Calculated properties

Compound & Space group & Theory & Volume [Å³/atom] & experiment \\
\hline
RbNa$_2$LuF$_6$ & No. 86 & DFT (r2SCAN) & 15.5 & - \\
Li2(BH4)Br & Pna21 & DFT (r2SCAN) & 12.3 & - \\
Y$_2$IrGe$_2$ & No. 12 & r2SCAN+rVV10 & 20.5 & - \\
K2HgO2 & I4/mmm & r2SCAN+rVV10 & 20.6 & volume = 21.42 Å³/atom (diffraction) \\
Cs$_6$AgPb$_8$ & No. 148 & r2SCAN+rVV10 & 46.7 & - \\
Ir$_3$O$_6$(O$_2$) & No. 10 & vdW-DF3-opt2 & 11.1 & - \\
IrPtP & No. 216 & DFT-PBEsol & 14.6 & - \\
Be$_2$AlCN & No. 160 & DFT (r2SCAN) & 8.3 & - \\
BeW$_2$O$_7$ & No. 5 & DFT (r2SCAN) & 14.3 & - \\
SrCuGe$_3$ & No. 107 & DFT-PBEsol & 19.5 & - \\
YHg2 & P6/mmm & DFT (r2SCAN) & 23.8 & volume = 23.23 Å³/atom (diffraction) \\
NaSnCl$_3$ & No. 161 & hybrid DFT (HSE06) & 31.5 & - \\
LiVMoO$_6$ & No. 146 & r2SCAN+rVV10 & 10.8 & - \\
NaLiHg2Sb2 & P-4m2 & DFT (r2SCAN) & 26.5 & - \\
Hg$_2$Te$_3$O$_8$ & No. 15 & hybrid DFT (HSE06) & 18.6 & - \\
SnNbHTe & R3m & DFT (r2SCAN) & 20.4 & - \\